According to PBEsol, AgCu [P4/mmm, #123] (-2.25% uniaxial strain along [110], other dimensions held) has a theoretical energy band gap of 0.0 eV. According to DSH, C18H12Br4 [P-1] (at 8 GPa) (remark: doubtful: the k-mesh, or the interpolation on it, may be too coarse) has a theoretical energy band gap of 2.0 eV. According to r2SCAN, MnFe6Ni [Pmm2, #25] has an electronic density of states near the Fermi level (within about 0.2 eV) of 0.658 states/eV per atom, a near-E_F spin polarization of -57.56 % and a largest on-site spin moment of 3.385 μB. At the LDA level, W2Ru6SiGe3 [I4mm] (remark: doubtful: it includes the strain energy of another functional's geometry) shows an E_f of -0.2 eV per atom. At the MS-PBEl level, LaCu3Al2 [P6/mmm] shows an E_f of -0.3 eV per atom. According to r²SCAN+D3(BJ), C12H4Br4O2 [P21/c] (at 4 GPa) has a lowest optical phonon frequency at Γ (imaginary shown as negative) of 47.61 cm^-1. At the LDA level, MnGa4 [Im-3m, #229] (+1% biaxial strain in the (110) plane) (remark: not the ground state) shows a volume per atom of 17 Å^3/atom. According to HSE06, Ti2Pd2GaSb [Fdd2, #43] has a volume per atom of 18 Å^3/atom. At the PBEsol+SOC level, BaAu3Cu2 [P6/mmm, #191] (on the lattice of BaPt3Cu2) shows an electronic density of states near the Fermi level (within about 0.2 eV) of 0.392 states/eV per atom. According to PBEsol, K5AuBi2 [R-3m, #166] has a bulk modulus B_0 of 16 GPa. According to PBEsol, KAgO2 [Pmmm, #47] has a conduction-band effective mass of 0.71 mₑ. In experiments on YTaO4 (P2/c), the optical gap is 5.1 eV (at an unstated temperature, from absorption and luminescence, on a powder). According to HSE06@PBE, YTaO4 [P-4m2, #115] has a theoretical energy band gap of 4.4 eV. At the PBEsol level, MgTlO6I [P312, #149] shows a volume per atom of 12 Å^3/atom. At the HSE06 level, In4N2PAs [Aem2, #39] shows a theoretical energy band gap of 0.0 eV. According to PBEsol, Cd4MgSTe4 [R3m, #160] has a lowest optical phonon frequency at Γ (imaginary shown as negative) of 20.59 cm^-1. When ZnS (F-43m) is measured, the transverse speed of sound is 2.776 km/s (295 K, Voigt-Reuss-Hill average of measured elastic constants). When ZnS (phase not stated) is measured, the Poisson's ratio is 0.29 (FLIR grade). When ZnS (sphalerite, F-43m) is measured, the longitudinal speed of sound is 5.31 km/s. According to WC, 9R-ZnS has a C13 of 44.52 GPa, a C33 of 132.1 GPa, a C44 of 23.62 GPa, a VRH Poisson's ratio of 0.321, a polycrystalline longitudinal sound velocity of 5.169 km s⁻¹ and a polycrystalline shear wave velocity of 2.655 km s⁻¹.